{"compound": "hexagonal MnSe", "space_group": "P6₃/mmc, hexagonal", "method": "PBEsol", "remark": "not the ground state", "volume [Å³/atom]": 17.6, "experimental value": "MnSe (P63mc): volume = 24.70 Å³/atom (diffraction)"}
{"compound": "monoclinic GeSi₂N₄", "space_group": "P2₁/m, monoclinic", "system": "(010) face, 7.4 Å thick layer", "method": "HSE06@PBE", "ionization potential [eV]": 6.71}
{"compound": "RuRhAl2", "space_group": "P4/mmm", "system": "(110) surface, 6.4 Å film", "method": "PBE", "density of states within about 0.2 eV of the Fermi level [states/eV per atom]": 0.756}
{"compound": "monoclinic TaNbW₂SSe₇", "space_group": "Pm, monoclinic", "method": "PBE+D3(BJ)", "volume [Å³/atom]": 20.2}
{"compound": "trigonal MnFeNi", "space_group": "P3m1, trigonal", "system": "neutral Ni vacancy, simulation box of 27 atoms", "method": "PBEsol", "remark": "doubtful: the cells may be in different spin or electronic states, so their differences needn't come from the stated change", "density of states within about 0.4 eV of the Fermi level [states/eV per atom]": 1.396, "spin polarisation near the Fermi level [%]": 0.09, "net spin moment of the cell [μB]": 1.484, "largest spin moment on one atom [μB]": 0.872}
{"compound": "monoclinic In₂GaAlN₄", "space_group": "Cm, monoclinic", "method": "PBEsol", "electron effective mass [m_e]": 0.10}
{"compound": "Pb2Ge2Se3Te3", "space_group": "Cm", "method": "r²SCAN", "density of states within about 0.4 eV of the Fermi level [states/eV per atom]": 0.458}
{"compound": "monoclinic Na₂CoFeF₆", "space_group": "C2/m, monoclinic", "system": "(110) face, 8.9 Å thick layer", "method": "PBE", "largest spin moment on one atom [μB]": 3.443}
{"compound": "rhombohedral HfTiCo₂Sb₂", "space_group": "R3m, rhombohedral", "system": "neutral Co on the Hf site, simulation box of 24 atoms", "method": "r²SCAN", "net spin moment of the cell [μB]": 5, "largest spin moment on one atom [μB]": 2.362}
{"compound": "tetragonal PtBi₂", "space_group": "I4/mmm, tetragonal", "system": "(100) face, 6.8 Å thick layer", "method": "PBE", "density of states within about 0.2 eV of the Fermi level [states/eV per atom]": 0.578}
{"compound": "monoclinic YNbO₄", "space_group": "P2₁, monoclinic", "method": "PBEsol", "hole mass (harmonic mean over directions) [m_e]": 1.927}
{"compound": "rhombohedral FePd", "space_group": "R3̄m, rhombohedral", "system": "(112̄0) face, 5.3 Å thick layer", "method": "PBEsol", "density of states within about 0.2 eV of the Fermi level [states/eV per atom]": 0.853, "spin polarisation near the Fermi level [%]": -67.87, "largest spin moment on one atom [μB]": 3.011}
{"compound": "C15 YAl₂", "method": "SCAN", "density of states within about 0.4 eV of the Fermi level [states/eV per atom]": 0.471}
{"compound": "trigonal WSiC₂", "space_group": "P3m1, trigonal", "system": "In substituting for W (site 1 of 2), 1 out of 8", "method": "PBEsol", "density of states within about 0.4 eV of the Fermi level [states/eV per atom]": 0.301}
{"compound": "NiZnAl4", "space_group": "I422", "system": "(100) surface, 6.0 Å film", "method": "PBEsol", "surface energy [J/m2]": 1.24}
{"compound": "W4Ta3Mo", "space_group": "Pm", "method": "PET-OMat-S (machine-learned potential)", "formation energy [eV/atom]": 0.07}
{"compound": "HfTi3S2O6", "space_group": "C2/m", "method": "PBE", "remark": "doubtful: the cell and its end members may not have kept one structure", "energy of mixing from HfTi3O8 and HfTi3S8 in the Cmmm structure [meV/atom]": 176.2}
{"compound": "tetragonal HfZr₂N₃", "space_group": "I4/mmm, tetragonal", "system": "(110) face, 9.2 Å thick layer", "method": "rev-vdW-DF2", "remark": "doubtful: it includes the strain energy of another functional's geometry", "surface energy [J/m2]": 1.86}
{"compound": "C11b NbSi₂", "space_group": "I4/mmm, tetragonal", "system": "(001) face, 4.1 Å thick layer", "method": "PW91", "surface energy [J/m2]": 1.75}
{"compound": "InGaSe₂", "system": "2D slab", "method": "PBEsol", "formation energy [eV/atom]": -0.50}
{"compound": "PtPdGe2", "space_group": "Pmn21", "method": "PBEsol", "formation energy [eV/atom]": -0.52}
{"compound": "rhombohedral MnBi₂Te₄", "space_group": "R3̄m, rhombohedral", "method": "LDA", "largest spin moment on one atom [μB]": 4.570, "experimental value": "ordered moment = 4.04 μB (for Mn, 10 K, neutron powder diffraction)"}
{"compound": "orthorhombic Pb₄Te₃Se", "space_group": "Pmmm, orthorhombic", "method": "r²SCAN", "formation energy [eV/atom]": -0.54}
{"compound": "Li3Al2GaO6", "space_group": "C2/m", "system": "(010) surface, 8.5 Å film", "method": "PBEsol", "surface energy [J/m2]": 2.06}